Simulation summary

When La2CuAu3Al4 (P-4m2) is calculated with DFT-r2SCAN, the unscreened Drude ħω_p is 4.67 eV, the smallest principal Drude plasma energy ħω_p is 3.48 eV, the energy of the lowest plasmon mode is 12.79 eV, the LSPR quality factor −ε′/ε″ (λ = 633 nm) is 0.28, the solar absorptance of an opaque sample is 39 % and the VLT (10 nm film) is 32 %.

We ran DFT-r2SCAN on Na2Mg(SeO4)2·2H2O (P-1) and found that its elastic stiffness constant C44 is 24.8 GPa, its elastic stiffness constant C55 is 26.3 GPa, its elastic stiffness constant C66 is 21.5 GPa, its elastic stiffness constant C14 is 3.0 GPa, its elastic stiffness constant C15 is -1.0 GPa and its elastic stiffness constant C16 is -15.8 GPa.

When TaMo3 (P21/m) is calculated with DFT-r2SCAN, the unscreened Drude ħω_p is 6.48 eV, the smallest principal Drude plasma energy ħω_p is 6.25 eV, the energy of the lowest plasmon mode is 10.99 eV, the LSPR quality factor −ε′/ε″ (λ = 633 nm) is 0.05, the solar absorptance of an opaque sample is 34 % and the VLT (10 nm film) is 16 %.

We ran r2SCAN+U on Y2FeO5 (Pnma) and found that its plasma frequency ωp is 0.64 eV, its rms Fermi velocity ⟨v_F²⟩^(1/2) is 1.77 ×10⁵ m/s, its product of electrical resistivity ρ and carrier mean free path λ is 254 ×10⁻¹⁶ Ω m², its ωp,min is 0.48 eV, its largest principal value of ωp is 0.81 eV and its resistivity scaling figure of merit ρλ for the best axis is 179 ×10⁻¹⁶ Ω m².

When Pd14InTe (P4/mmm) is calculated with DFT-r2SCAN, the shear modulus G is 42.2 GPa, the Young's modulus (Y) is 117 GPa, the Poisson's coefficient ν is 0.39, the theoretical density is 11.6 g/cm³, the bulk modulus (K) is 170 GPa and the AU is 2.0.

We ran r2SCAN+rVV10 on BaTi4Te8 (R-3m) and found that its absolute local spin moment on Ti including SOC is 0.56 μ_B and its total spin magnetic moment with spin-orbit coupling is 2.17 μB per formula unit.

We ran r2SCAN+rVV10 on Ag3Br5 (P-1) and found that its ΔE(VB1–VB2) is 0.37 eV.

We ran r2SCAN+U on Ca2Co3O8 (P63mc) and found that its elastic stiffness constant C11 is 197 GPa, its elastic stiffness constant C12 is 129 GPa, its elastic stiffness constant C13 is 96.6 GPa, its elastic stiffness constant C33 is 205 GPa and its elastic stiffness constant C44 is 22.8 GPa.

When SnVO4 (Cmmm) is calculated with r2SCAN+U, the n(O 2p) per atom summed over filled states is 5.0 and the occupied O 2p band center relative to the valence band maximum is -3.46 eV.

We ran DFT-r2SCAN on BaGa2Ge2 (P-3m1) and found that its avg. Bader charge (Ba) is 1.23 e, its avg. Bader charge (Ga) is 0.28 e and its avg. Bader charge (Ge) is -0.89 e.

We ran DFT-r2SCAN on Sr2GaNbO6 (C2/m) and found that its mh* along b is 1.4 m0, its hole eff. mass (c direction) is 1.5 m0 and its mh* (⊥ bc plane) is 4.9 m0.

When BaPaPO2 (P4mm) is calculated with DFT-r2SCAN, the formation energy is -2.79 eV per atom.

We ran DFT-r2SCAN on Pd8Ga2S (C2/m) and found that its interband ε2 at 3 eV is 13 and its interband ε2 at 5 eV is 5.9.

When BaFe2Nb2(PO4)6 (R3) is calculated with r2SCAN+U, the electron effective mass along the c axis is 22 m0.

When RbKCl6 (P2/m) is calculated with DFT-HSE06, the calculated electronic band gap is 3.70 eV.

In the lab, Bi4TaO8Cl (Pna21) shows a volume of 15.40 Å³/atom (diffraction). When Bi4TaO8Cl (P4/mmm) is calculated with DFT-r2SCAN, the average volume per atom is 15.1 A^3/atom.